BLYP predicts that rock-salt YbAs has a magnetization M of 0.0 μB/atom.

BLYP gives L12 FeNi3 a magnetization M of 1.2 μB/atom. Experimentally, it has a saturation moment per atom of 1.2 μB (Cu3Au type, ordered, approximate).

revPBE gives C15 ZrFe2 a magnetization M of 1.1 μB/atom. As measured, ZrFe2 (Fd-3m) has a net moment of 1.05 μB/atom (at 4.2 K).

HSE06 predicts that monoclinic Co2 Na7 O6 (C2/c) has a magnetization M of 0.1 μB/atom.

optB86b-vdW gives spinel LiTi2O4 (Fd-3m) a magnetization M of 0.0 μB/atom.

revPBE gives Heusler Rh2MnSn (Fm-3m) (remark: in its own antiferromagnetic order) a magnetization M of 0.0 μB/atom. In the lab, Rh2MnSn (Fm-3m) shows a saturation moment per atom of 0.775 μB (L2_1).

HSE06 predicts that tetragonal Br2 Cu1 O2 Sr2 (I4/mmm) (remark: in its own antiferromagnetic order) has a magnetization M of 0.0 μB/atom.

r2SCAN0 gives L21 Ni2VGa a magnetization M of 1.0 μB/atom.

revPBE+D3 gives orthorhombic Ca1 Ir1 O3 (Cmcm) (remark: in its own antiferromagnetic order) a magnetization M of 0.0 μB/atom. In experiments on it, the saturation moment per atom is 0.008 μB (polycrystal, 5 K, SQUID magnetometry).

vdW-DF2 gives Mo2N (I41/amd) a magnetization M of 0.0 μB/atom.

r2SCAN+rVV10 gives Nd3Te4 (I-43d) (remark: 4f moments left out) a magnetization M of 0.0 μB/atom.

BLYP gives cubic B6 Eu1 (Pm-3m) a magnetization M of 1.0 μB/atom. Measurements on it find a net moment of 1 μB/atom.

r2SCAN+D3 predicts that cubic Laves phase LaRh2 has a magnetization M of 0.0 μB/atom.

rVV10 predicts that Cs (Im-3m) has a magnetization M of 0.0 μB/atom.

r²SCAN gives cubic Eu1 F2 (Fm-3m) a magnetization M of 2.3 μB/atom.

rev-vdW-DF2 gives hexagonal Ce3 Ga3 Ge2 O10 S3 (P-62c) a magnetization M of 0.1 μB/atom.

B3LYP predicts that C15 HfZn2 has a magnetization M of 0.3 μB/atom.

optB88-vdW predicts that cubic Co2 Si1 Ti1 (Fm-3m) has a magnetization M of 0.5 μB/atom. When it is measured, the saturation moment per atom is 0.49 μB (L2_1 Heusler, 5 K, SQUID magnetometry).

B3LYP predicts that thiospinel FeCr2S4 has a magnetization M of 0.3 μB/atom. In experiments on FeCr2S4 (Fd-3m), the saturation moment per atom is 0.227 μB (spinel).

B3LYP gives B2 LuIr a magnetization M of 0.1 μB/atom.

PBE+D3 gives monoclinic Co1 Li3 Mn1 Ni1 O6 (C2) (remark: in its own antiferromagnetic order) a magnetization M of 0.0 μB/atom.

vdW-DF3-opt2 predicts that zircon-type GdVO4 (remark: in its own antiferromagnetic order) has a magnetization M of 0.0 μB/atom.

HSE06+D3 gives cubic Cu12 S13 Sb4 (I-43m) a magnetization M of 0.1 μB/atom.

r2SCAN+U gives monoclinic WO2 (remark: in its own antiferromagnetic order) a magnetization M of 0.0 μB/atom.

LAK predicts that hexagonal Al1 Ce3 (P63/mmc) (remark: in its own antiferromagnetic order) has a magnetization M of 0.0 μB/atom.

PBE0 predicts that Mo3Sb7 (Im-3m) has a magnetization M of 0.0 μB/atom.

HSEsol gives FeB-type MnB (Pnma) a magnetization M of 1.5 μB/atom. Experiment gives it a saturation moment per atom of 0.96 μB (0 K).

vdW-DF3-opt2 predicts that spinel Fe2GeO4 has a magnetization M of 1.1 μB/atom.

r2SCAN+rVV10 predicts that α-Ca has a magnetization M of 0.0 μB/atom.

optB88-vdW predicts that orthorhombic B6 La1 Ni12 (Cmc21) has a magnetization M of 0.0 μB/atom.

LAK gives siderite (FeCO3) (remark: in its own antiferromagnetic order) a magnetization M of 0.0 μB/atom.

B3LYP gives cubic Laves phase HfV2 (remark: in its own antiferromagnetic order) a magnetization M of 0.0 μB/atom.